- wurtzite silicon carbide, under uniaxial strain of -4.5% in the [0001] direction: GGA-PBEsol (remark: without LO-TO splitting) top optical phonon 898 cm⁻¹ [experiment: unstrained SiC (3C (zinc blende), F-43m): highest zone-centre phonon 797.5 cm⁻¹ (292 K, FTIR reflectance)]
- rhombohedral InGeTe₂ (R3̄m): HISS (remark: without LO-TO splitting) top optical phonon 153 cm⁻¹
- cubic CuRhZrMg (F4̄3m): DFT-LDA (remark: without LO-TO splitting) top optical phonon 288 cm⁻¹
- rhombohedral AgPdLaMg (R3m): SevenNet-0 (machine-learned potential) (remark: without LO-TO splitting) top optical phonon 227 cm⁻¹
- bct Si (I4/mmm), at 4 GPa: GGA-PBEsol (remark: without LO-TO splitting) top optical phonon 561 cm⁻¹ [experiment: Si (Fd-3m) at ambient pressure: highest zone-centre phonon 520 cm⁻¹ (Raman scattering)]
- rhombohedral manganese disulfide (MnS₂) (R3̄m): r2SCAN+rVV10 (remark: without LO-TO splitting) top optical phonon 386 cm⁻¹ [experiment: MnS2 (pyrite, Pa-3): highest zone-centre phonon 480 cm⁻¹ (powder, Raman scattering in diamond anvil cell)]
- rhombohedral CuSr (R3̄m): HSE (remark: without LO-TO splitting) top optical phonon 161 cm⁻¹
- trigonal Ga₂NAs (P3m1), ε_biax = +0.5% in the (112̄0) plane: GGA-PBEsol (remark: without LO-TO splitting) top optical phonon 600 cm⁻¹
- cubic SnPdTi (F4̄3m), constrained to the HfPdSn lattice: r²SCAN (remark: without LO-TO splitting) top optical phonon 187 cm⁻¹
- GaAl2N3 (P4/nmm), -1.2% biaxial strain in the (110) plane: GGA-PBEsol (remark: without LO-TO splitting) top optical phonon 819 cm⁻¹
- cubic IrPbRbH₆ (F4̄3m): GGA-PBEsol (remark: without LO-TO splitting) top optical phonon 1984 cm⁻¹
- tetragonal CuNaC₂ (P4/mmm): DFT-LDA (remark: without LO-TO splitting) top optical phonon 2016 cm⁻¹
- trigonal InSc₅N₆ (P3̄m1): GGA-PBEsol (remark: without LO-TO splitting) top optical phonon 638 cm⁻¹
- monoclinic Sn₃CaSrO₈ (Cm): r²SCAN (remark: without LO-TO splitting) top optical phonon 626 cm⁻¹
- tetragonal BiCu₂LiS₄ (I4̄2m), ε_biax = -1.5% in the (001) plane: HSE (remark: without LO-TO splitting) top optical phonon 402 cm⁻¹
- tetragonal calcium oxide (CaO) (P4₂/mnm): GGA-PBEsol (remark: without LO-TO splitting) top optical phonon 487 cm⁻¹ [experiment: CaO (Fm-3m): highest zone-centre phonon 311 cm⁻¹]